Within rigid-ion Morse (force field), tetragonal BaTiO3 in P4mm (remark: doubtful; without LO-TO splitting) is found to have a highest phonon wavenumber at q = 0 (without LO–TO splitting) of 644 cm^-1. In experiments on it, the highest zone-centre phonon is 519 cm⁻¹ (polycrystal, Raman).

monoclinic AgMo3 in P2/m was studied in EAM (force field) (remark: without LO-TO splitting), where its highest phonon wavenumber at q = 0 (without LO–TO splitting) equals 256 cm^-1.